Simulation summary

r2SCAN run on Cd3TeO6 (P21/c) finished: cell volume per atom = 12.6 Å³/atom
r2SCAN+rVV10 run on MgCd2Te3 (I-4m2, No. 119) finished: cell volume per atom = 34.2 Å³/atom
r2SCAN+rVV10 run on MnIn7As8S32 (I-4, No. 82) finished: cell volume per atom = 25.1 Å³/atom
r2SCAN run on La2Pt6Si (R-3m) finished: cell volume per atom = 18.9 Å³/atom
r2SCAN+rVV10 run on Rb2K2OI2 (I4/mmm, No. 139) finished: cell volume per atom = 35.9 Å³/atom
r2SCAN run on Ag32N (Pm-3m), no spin finished: cell volume per atom = 17.1 Å³/atom
r2SCAN run on Ca3FeRhO6 (R-3c) finished: cell volume per atom = 11.8 Å³/atom; vs measured: volume 11.94 Å³/atom (diffraction)
r2SCAN run on ZnHfN2 (Pna21, No. 33) finished: cell volume per atom = 13.4 Å³/atom
r2SCAN+U run on Li2CeMnO4 (I-4m2) finished: cell volume per atom = 11.4 Å³/atom
HSE06 run on La3AgGeSe7 (P63, No. 173) finished: cell volume per atom = 26.2 Å³/atom
r2SCAN0 run on Y8RuSi7O28 (Cm, No. 8) finished: cell volume per atom = 13.0 Å³/atom
r2SCAN run on WBe8Sn3Si4As16 (I-4) finished: cell volume per atom = 20.4 Å³/atom
r2SCAN run on ZrCuAl (Imma) finished: cell volume per atom = 16.2 Å³/atom
r2SCAN+rVV10 run on Ti4ZnBi2 (I4/mcm, No. 140) finished: cell volume per atom = 19.9 Å³/atom
r2SCAN run on Ho4Ni4Ga16H (Cm, No. 8), no spin finished: cell volume per atom = 16.1 Å³/atom
r2SCAN run on Zn5Se4S (I-4) finished: cell volume per atom = 22.0 Å³/atom